Simulation summary

Task: estimate the HSE06+D3(BJ) result for Ta$_2$PdS$_4$Se$_2$ [C2/m].
Answer: volume 19 Å3/atom

Q: What does DFT-PBEsol give for Al$_4$Co$_3$Ir [P4/mmm]?
A: The volume is 12 Å3/atom.

Task: estimate the DFT-r2SCAN result for wurtzite cadmium(II) selenide (ε$_{biax}$ = +1% in the (10-10) plane).
Answer: volume 29 Å3/atom
Measurements on unstrained CdSe (P63mc) find a volume of 28.05 Å³/atom (diffraction).

Task: estimate the PET-OMat-S+D3(BJ) (machine-learned potential) result for NSe$_2$O [P-1] (at p = 0.5 GPa).
Answer: volume 18 Å3/atom

Task: estimate the optPBE-vdW result for ScNi2P2 [I4/mmm].
Answer: volume 13 Å3/atom

Task: estimate the PET-OMAD-S (machine-learned potential) result for Cd2Zn2SeTe3 [R3m].
Answer: volume 30 Å3/atom

Q: What does DFT (LDA) give for Al$_2$InZn$_2$ [I4/mmm]?
A: The volume is 18 Å3/atom.

Task: estimate the DFT-HSE06 result for Sn$_4$HgS$_5$ [R-3m].
Answer: volume 24 Å3/atom

Task: estimate the DFT-PBEsol result for caesium nitrate [Pmmn] (ε$_{biax}$ = -1% in the (100) plane).
Answer: volume 17 Å3/atom
In experiments on unstrained CsNO3 (P31), the volume is 18.00 Å³/atom (diffraction).

Task: estimate the PET-OMat-S (machine-learned potential) result for fluorite-type lanthanum dihydride [Fm-3m].
Answer: volume 15 Å3/atom
In experiments on it, the volume is 15.00 Å³/atom (diffraction).

Task: estimate the DFT-PBEsol result for Mo2N [R-3m] (at 2 GPa).
Answer: volume 12 Å3/atom
In experiments on Mo2N (I41/amd) at ambient pressure, the volume is 11.76 Å³/atom (diffraction).

Task: estimate the OFR2 result for Au3BiSe4 [C2/m].
Answer: volume 23 Å3/atom

Q: What does DFT-PBEsol give for CoTaSi [F-43m]?
A: The volume is 15 Å3/atom.

Q: What does DFT-PBEsol give for TaHfMg$_2$N$_4$ [P2/m]?
A: The volume is 11 Å3/atom.

Task: estimate the DFT-PBEsol result for GaCu$_2$BTe$_2$Se$_2$ [C2].
Answer: volume 21 Å3/atom

Task: estimate the optPBE-vdW result for CuYBaS$_3$ [Cmcm].
Answer: volume 23 Å3/atom

Task: estimate the DFT-r2SCAN result for ordered In$_{0.5}$Ga$_{0.25}$Al$_{0.25}$Sb$_{0.5}$P$_{0.5}$ [P1].
Answer: volume 27 Å3/atom

Task: estimate the DFT-r2SCAN result for Ga$_2$Al$_3$NPAs$_3$ [Cm].
Answer: volume 20 Å3/atom

Q: What does SOGGA11 give for Ca4Rh2NiPdZn2 [Cm]?
A: The volume is 22 Å3/atom.

Task: estimate the DFT-PBEsol result for ordered Ga$_{0.25}$In$_{0.75}$N [Pmn2$_1$].
Answer: volume 14 Å3/atom

Task: estimate the MS-B86bl result for BiGaS$_2$ [P2/c].
Answer: volume 23 Å3/atom

Q: What does DFT-HSE06 give for Pt2Mo-type VNi2 [Immm] (+3% uniaxial strain along [001])?
A: The volume is 11 Å3/atom.
When unstrained VNi2 (Immm) is measured, the volume is 11.57 Å³/atom (diffraction).

Task: estimate the SCAN+rVV10 result for lithium tetrathioantimonate [P-43m] (ε$_{biax}$ = +1% in the (001) plane).
Answer: volume 21 Å3/atom

Task: estimate the r2SCAN+rVV10 result for ordered K$_{0.5}$Rb$_{1.5}$In$_2$PbSn [I4mm].
Answer: volume 35 Å3/atom